First-principles data

At the r2SCAN level, monoclinic PdPt3Cu6 (P21/m, monoclinic) shows a formation energy of -0.1 eV atom⁻¹. According to r2SCAN+rVV10, monoclinic Cs2SiTeSeS (C2/m, monoclinic) has a formation energy of -1.1 eV atom⁻¹. According to r2SCAN+U, monoclinic Sr2CoMoO6 (P21/c, monoclinic) has a formation energy of -2.5 eV atom⁻¹. In the lab, Sr2CoMoO6 (I4/m) shows a formation enthalpy of -2423 kJ/mol (powder, 298.15 K, drop solution calorimetry). According to r2SCAN+rVV10, Sr4SbAs (P4/mmm) has a formation energy of -1.0 eV atom⁻¹. According to r2SCAN+rVV10, monoclinic La6GeS3Cl2 (C2/m, monoclinic) has a formation energy of -2.1 eV atom⁻¹. According to r2SCAN, V2RhC (R3m) has a formation energy of -0.5 eV atom⁻¹. At the r2SCAN level, tetragonal Hf4WZn3 (P4/mmm, tetragonal) shows a formation energy of -0.2 eV atom⁻¹. According to r2SCAN, monoclinic CaYAgSe3 (P21/m, monoclinic) has a formation energy of -1.7 eV atom⁻¹. According to r2SCAN, hexagonal Mg5Pt (P-62m, hexagonal) has a formation energy of -0.3 eV atom⁻¹. According to r2SCAN, monoclinic Ca8GaSn2 (C2/m, monoclinic) has a formation energy of -0.5 eV atom⁻¹. At the r2SCAN level, U5Mo10B24 (Pmmn) shows a formation energy of -0.6 eV atom⁻¹. According to r2SCAN, tetragonal Ca5InSn4 (P4/mmm, tetragonal) has a formation energy of -0.7 eV atom⁻¹. At the r2SCAN level, NaSr3PdO6 (R-3c) shows a formation energy of -2.1 eV atom⁻¹. According to r2SCAN+rVV10, LaCuBi2 (P4/nmm) has a formation energy of -0.7 eV atom⁻¹. According to r2SCAN, Cu5Ag (Pmmm) has a formation energy of 0.1 eV atom⁻¹. At the r2SCAN level, Zr3CoRh2 (Cmmm) shows a formation energy of -0.6 eV atom⁻¹.